C$_4$HfSi$_2$W [No. 156]
functional: DFT-HSE06
cell volume per atom: 12 Å^3/atom

TiRh2Al3 [Pm]
functional: PET-MAD-S 1.6 (machine-learned potential)
polycrystalline shear modulus in the Voigt-Reuss-Hill approximation: 60.32 GPa
Hill Young's modulus E$_H$: 158.3 GPa
Voigt-Reuss-Hill Poisson ratio ν$_{VRH}$: 0.313
longitudinal sound speed in the polycrystalline material: 5.915 km/s
transverse sound velocity v$_t$ of the polycrystalline aggregate: 3.089 km/s
Θ$_D$ (elastic): 420.5 K

Ag$_3$AuC$_4$N$_4$S$_4$ [No. 6]
functional: DFT-r2SCAN
remark: doubtful: the cell and its end members may not have kept one structure
energy relative to the composition-weighted average of AgCNS and AuCNS in their Pnnm forms: 8.927 meV per atom

MnFeInGa [Pmmm]
functional: SevenNet-l3i5 (machine-learned potential)
remark: doubtful: it relaxed to a cell whose proportions differ from the given one's by over 8%; without LO-TO splitting
ω$_{max}$(Γ): 231 cm^-1

PbMgZn2Se2Te2 [Cm]
functional: DFT-PBEsol
lowest zone-centre optic mode frequency (negative when imaginary): 43.72 cm^-1
average high-frequency dielectric constant: 11.24
directionally averaged long-wavelength refractive index: 3.352

ScBiS2 [C2/c], -0.8% uniaxial strain along [010]
functional: DFT-r2SCAN
calculated band-gap energy: 0.0 eV

GeS2 [I-42d], +3% biaxial strain in the (001) plane, other dimensions held
functional: DFT-HSE06
remark: without LO-TO splitting
ω$_{max}$(Γ): 402 cm^-1

alpha-Ge$_3$N$_4$, uniaxial strain ε = +1.2% along [11$\bar{2}$0]
functional: DFT-PBEsol
remark: without LO-TO splitting
ω$_{max}$(Γ): 873 cm^-1
experimental value: unstrained Ge3N4 (Fd-3m): highest zone-centre phonon = 854 cm⁻¹ (polycrystal, Raman)

NbOSc$_3$ [No. 221]
functional: DFT-HSE06
mean density of states in a window of roughly ±0.2 eV centred on E$_F$: 0.801 states/eV per atom

AgAsBa$_2$ [No. 225]
functional: PET-MAD-S 1.6 (machine-learned potential)
cell volume per atom: 33 Å^3/atom

Ba$_3$Lu$_2$Se$_6$ [No. 139]
functional: DFT-PBEsol
remark: doubtful
average high-frequency dielectric constant: 6.237
directionally averaged long-wavelength refractive index: 2.497

CN$_3$Ta$_2$W$_2$ [No. 6]
functional: DFT-PBEsol
bulk elastic modulus: 382 GPa

Ag2In2Se3S [C2]
functional: r2SCAN+D4
remark: doubtful: it includes the strain energy of another functional's geometry
formation energy per atom: -0.5 eV atom⁻¹

Mn3Mo [Immm]
functional: DFT (LDA)
remark: doubtful
net spin moment: 1.1 μ_B/atom

CdCu$_2$SSiTe$_3$ [No. 8]
functional: DFT-PBEsol
bulk elastic modulus: 62 GPa

enargite-type Cu$_3$PS$_4$, -1% biaxial strain parallel to (010)
functional: DFT-r2SCAN
a-axis length: 7.149 Å
lattice parameter b: 6.346 Å
c lattice constant: 5.978 Å
theoretical density: 4.284 g cm⁻³
average nearest-neighbor distance: 2.148 Å
shortest S–neighbor distance in the first coordination shell: 2.075 Å
experimental value: Cu3PS4 (Pmn21): a = 7.282, b = 6.339, c = 6.075 Å (diffraction, on the paper's own axes)